Measurements on TaGe2 (P6222) find a volume of 15.79 Å³/atom (diffraction).
Task: estimate the PBEsol result for TaGe₂ (Fmmm, orthorhombic).
Answer: volume 16 Å³/atom

Q: What does PBEsol give for Pt₃PdNi₄ (P4mm, tetragonal)?
A: The formation energy is 0.0 eV per atom.

Q: What does PET-OMat-S (machine-learned potential) give for a neutral vacant Ge site (Va(Ge)) in Ca₂SnGeSe₄ (P2/m, monoclinic) (32-atom simulation cell, with respect to the elemental phases)?
A: The formation energy is 0.8 eV.

Q: What does HSEsol give for Ti₂TaZn₆ (P6/mmm, hexagonal)?
A: The density of states N(E) averaged over approximately E_F ± 0.2 eV is 0.450 states/eV per atom.

Q: What does PBEsol give for a neutral vacant Pt site (Va(Pt)) (next to 4 Ge, 4 Pt and 2 Si) in Pt₇PdGe₃Si₅ (Pm, monoclinic) (32 atoms/cell)?
A: The density of states N(E) averaged over approximately E_F ± 0.4 eV is 0.257 states/eV per atom.

Task: estimate the HSE06 result for SnC2N4 (Pn-3m).
Answer: E_onset (α = 10 μm⁻¹) 6.139 eV, reflectance (589 nm) 3.859 %, index of refraction at 589 nm 1.489, extinction coefficient at 589 nm 0.000, index of refraction at 193 nm 2.260 and extinction coefficient at 193 nm 0.453

Task: estimate the PBEsol result for the (100) surface of InAlSb2 (P-4m2) (6.7 Å film).
Answer: surface energy per unit area 0.6 J/m²

Task: estimate the r2SCAN result for a neutral vacant As site (Va(As)) (site 5 of 6) in In₂BAs₃ (P3m1, trigonal) (48-atom simulation cell, with respect to the elemental phases).
Answer: formation energy 2.0 eV